Simulation summary

Formula & Symmetry & Case & Method & Remark & Result & experimental value \\
\hline
Ga5Al3P8 & R3m & - & PBEsol+D3 & doubtful: it includes the strain energy of another functional's geometry & formation energy -0.46 eV/atom & - \\
Sr2NiH4 & I4/mmm & - & DFT (PBEsol) & - & isotropic shear modulus μ (Hill approximation) 23.18 GPa; polycrystalline Young's modulus (Hill) 58.05 GPa; second-order elastic constant C$_{11}$ 83.96 GPa; second-order elastic constant C$_{12}$ 14.24 GPa; second-order elastic constant C$_{13}$ 19.01 GPa & - \\
Cu1 Mo1 Ru1 W1 & Pmm2 & - & DFT (r2SCAN) & - & formation energy 0.19 eV/atom & - \\
Ti2GaC MAX phase & P63/mmc & - & PET-OMAD-S (machine-learned potential) & - & V/N 13.3 Å³/atom & - \\
Co1 Fe1 & C2/m & ε$_{biax}$ = -1.5% in the (001) plane & DFT (PBEsol) & - & density of states within about 0.2 eV of the Fermi energy 1.721 states/eV per atom; mean Fermi velocity ⟨v$_{F}$⟩ 2.294 10⁵ m/s; largest atomic spin magnetic moment 0.000 Bohr magnetons; energy relative to the unstrained structure 6.589 meV atom⁻¹; direction-averaged in-plane stress σ$_{ip}$ (positive for tension) -7.515 GPa & unstrained Co1 Fe1 (Pm-3m): ordered moment 2.8 μB (for Fe, ordered alloy, approximate, neutron diffraction and magnetization) \\
C4H16B5NO11 & P1 & - & r2SCAN+D3(BJ) & doubtful: the cell isn't fully relaxed & harmonic mean of the directional hole effective masses 8.123 mₑ & - \\
C3H12GaN & R3m & at 8 GPa & r2SCAN+D4 & - & calculated minimum direct energy gap 6.021 eV & - \\
Fe1 Ir2 Zn1 & Fm$\bar{3}$m & - & PET-OMat-S (machine-learned potential) & - & longitudinal acoustic velocity (polycrystalline average) 4.884 km/s; speed of sound (shear waves, polycrystal) 2.507 km/s; θ$_{D}$ from elastic constants 349.0 K & - \\
C6H8N10O10 & P-1 & - & r2SCAN+D3(BJ) & - & V/N 9.9 Å³/atom & volume 10.11 Å³/atom (173 K, diffraction) \\
La8Pt2Se2TeS3 & C2/m & -1.5% biaxial strain in the (100) plane & HISS & - & V/N 27.3 Å³/atom & - \\
S2 Se2 W1 Zr1 & P3m1 & - & r2SCAN+rVV10 & - & density of states within about 0.2 eV of the Fermi energy 0.289 states/eV per atom & - \\
As1 Bi1 Hg1 Se1 & R3m & - & DFT (LDA) & - & V/N 31.6 Å³/atom & - \\
Ir2 Mo1 Ru4 W1 & Amm2 & - & hybrid DFT (HSE06) & - & density of states within about 0.2 eV of the Fermi energy 0.349 states/eV per atom & - \\
ordered HfSi$_{1.25}$Ge$_{0.75}$ & Cm & - & DFT (PBEsol) & - & density of states within about 0.4 eV of the Fermi energy 0.304 states/eV per atom; isotropic shear modulus μ (Hill approximation) 90.24 GPa; polycrystalline Young's modulus (Hill) 220.6 GPa; Poisson's ratio (Voigt–Reuss–Hill average) 0.222; longitudinal acoustic velocity (polycrystalline average) 5.293 km/s; speed of sound (shear waves, polycrystal) 3.163 km/s & - \\
ordered Ta$_{3}$Al$_{0.5}$Ga$_{0.5}$ & P$\bar{4}$m2 & - & SevenNet-0 (machine-learned potential) & - & compression modulus 187 GPa & - \\
Al1 In5 Sb6 & P31m & - & mBJ & - & calculated energy gap 0.57 eV & - \\
HfNiSi3 & P2/m & +0.8% biaxial strain in the (100) plane & DFT (r2SCAN) & - & a 3.858 Å; lattice parameter b 3.797 Å; c lattice constant 10.33 Å; crystallographic density D$_{x}$ 7.189 g/cm^3; nearest-neighbor distance averaged over all atoms 2.322 Å; minimum first-shell coordination distance d$_{min}$ of Ni 2.156 Å & - \\
Al1 Pd7 & Fm$\bar{3}$m & - & PET-MAD-S 1.6 (machine-learned potential) & without LO-TO splitting & top zone-centre optical mode 244 cm^-1 & - \\
body-centered cubic Si & Im$\bar{3}$m & - & DFT (r2SCAN) & - & V/N 14.1 Å³/atom & Si (Fd-3m): volume 20.02 Å³/atom (298 K, diffraction) \\
Ag6 Ge2 O7 & P2$_{1}$ & +2% strain applied along the [001] axis & HISS & - & calculated energy gap 1.89 eV & - \\
Cr4 Ga1 & I4/m & - & OFR2 & - & density of states within about 0.2 eV of the Fermi energy 0.690 states/eV per atom & - \\
ordered Cs$_{1.5}$Rb$_{1.5}$Bi & P3m1 & ε$_{biax}$ = +0.8% in the (0001) plane & hybrid DFT (HSE06) & - & calculated minimum direct energy gap 0.433 eV; energy relative to the unstrained structure 0.532 meV atom⁻¹; direction-averaged in-plane stress σ$_{ip}$ (positive for tension) 0.188 GPa & - \\
Cu2Se & Pn-3m & - & rSCAN & - & V/N 23.1 Å³/atom & Cu2Se (F-43m): volume 16.60 Å³/atom (diffraction) \\
Hf1 In1 Pd2 & P4/mmm & - & MACE-MPA-0 (machine-learned potential) & - & V/N 18.5 Å³/atom & - \\